DFT results

With DFT-PBEsol, we obtain for K4NiO4 (space group C2/m) a net moment of 0.22 μB per atom.
Calculations on AgInP2SeS5 (space group P1) with rev-vdW-DF2 yield a mean electron mass of 0.27 electron masses.
With HSE06+D3(BJ), we obtain for TaMo3S7Se (space group P3m1) a density of states within about 0.4 eV of the Fermi level of 0.151 states/eV per atom.
Calculations on HfCr3Al2C2 (space group P3m1) with DFT (r2SCAN) yield an elastic constant C33 of 320.1 GPa, an elastic constant C44 of 143.9 GPa, a Poisson's ratio (Hill average) of 0.209, a longitudinal speed of sound in a polycrystal of 7.100 km/s, a transverse speed of sound in a polycrystal of 4.305 km/s and an elastic Debye temperature of 615.1 K.
With rev-vdW-DF2, we obtain for WPtS2Se2 (space group Pm) a volume of 19.7 Å³ per atom.
With r²SCAN+rVV10, we obtain for SnBrI (space group Pnma) (+1.5% biaxial strain in the (001) plane) a longest distance from I to its first shell of neighbours of 3.072 Å and a strain normal to the (001) plane of -1.323 %.
Calculations on CaCu2Se2 (space group P-3m1) (on the lattice of CaCu2S2) with hybrid DFT (HSE06) yield a mean electron mass of 0.18 electron masses.
Calculations on Rh3Ni4 (space group C2/m) with LAK yield a theoretical band gap of 0.00 eV.
In experiments on unstrained CuMnO2 (C2/m), the volume is 11.38 Å³/atom (diffraction). With DFT-PBEsol, we obtain for CuMnO2 (space group P-1) (+2% uniaxial strain along [100]) a volume of 11.3 Å³ per atom.
Calculations on MnZnSc4Se8 (space group F-43m) with mBJ yield a net moment of 0.36 μB per atom.
Calculations on Hf3GaN2 (space group Immm) with DFT (r2SCAN) yield a density of 12.35 g/cm³, a mean distance to the nearest neighbour of 2.259 Å, a lattice constant a of 3.221 Å, a lattice constant b of 5.065 Å, a lattice constant c of 10.44 Å and a mean distance from the Ga site to its 6 nearest neighbours of 2.600 Å.
With r²SCAN+D3(BJ), we obtain for Xe (space group P63/mmc) (at 1.5 GPa) a volume of 48.8 Å³ per atom.
With PET-MAD-S 1.6 (machine-learned potential), we obtain for Y6N5F (space group C2/m) (+1% biaxial strain in the (001) plane) a volume of 15.0 Å³ per atom.
With WC, we obtain for HfNi3Si4 (space group Pm) (remark: doubtful: it includes the strain energy of another functional's geometry) an energy of formation of -0.48 eV per atom.
Calculations on ScSiTe3 (space group R-3) with HSE06+D3 yield a volume of 31.0 Å³ per atom.
With r²SCAN+D3(BJ), we obtain for C4H10NO5Re (space group Pca21) (at 1.5 GPa) a theoretical smallest direct gap of 4.131 eV.
Calculations on Ga3Al2P4Sb (space group Imm2) (+4.5% biaxial strain in the (001) plane) with DFT (r2SCAN) yield a volume of 22.9 Å³ per atom.
With PET-MAD-S 1.6 (machine-learned potential), we obtain for Nb3W6Ta2Mo (space group Immm) a volume of 16.7 Å³ per atom.
Calculations on KHBr2 (space group R-3m) with PET-OMat-S+D3(BJ) (machine-learned potential) yield an energy of formation of -1.21 eV per atom.
Calculations on Ga3Al5PAs7 (space group R3m) (at 4.5 GPa) with hybrid DFT (HSE06) yield a lattice constant a of 3.925 Å, a lattice constant c of 76.89 Å, a density of 4.367 g/cm³, a mean distance to the nearest neighbour of 2.396 Å, a shortest distance from Ga to its first shell of neighbours of 2.336 Å and a longest distance from Ga to its first shell of neighbours of 2.416 Å.
With DFT (r2SCAN), we obtain for CsCuBr2 (space group P4/nmm) an energy of formation of -1.27 eV per atom.
With G0W0+BSE, we obtain for C2F4 (space group P21/c) (at 4 GPa) a binding energy of the lowest direct exciton of 3.833 eV, an energy of the lowest bright exciton of 7.263 eV and a refractive index at 589 nm with excitons of 1.497.
Calculations on Hg5ZnS4Te2 (space group P3m1) with DFT-PBEsol yield a shear modulus (Hill average) of 14.05 GPa, a Young's modulus (Hill average) of 38.68 GPa, an elastic constant C11 of 68.20 GPa, an elastic constant C12 of 42.40 GPa, an elastic constant C13 of 40.12 GPa and an elastic constant C33 of 91.33 GPa.
Calculations on Mg2Ta3O8 (space group C2/m) with DFT-PBEsol (remark: doubtful: a missing or small moment may come from starting with too little spin, or none) yield an energy of formation of -2.65 eV per atom.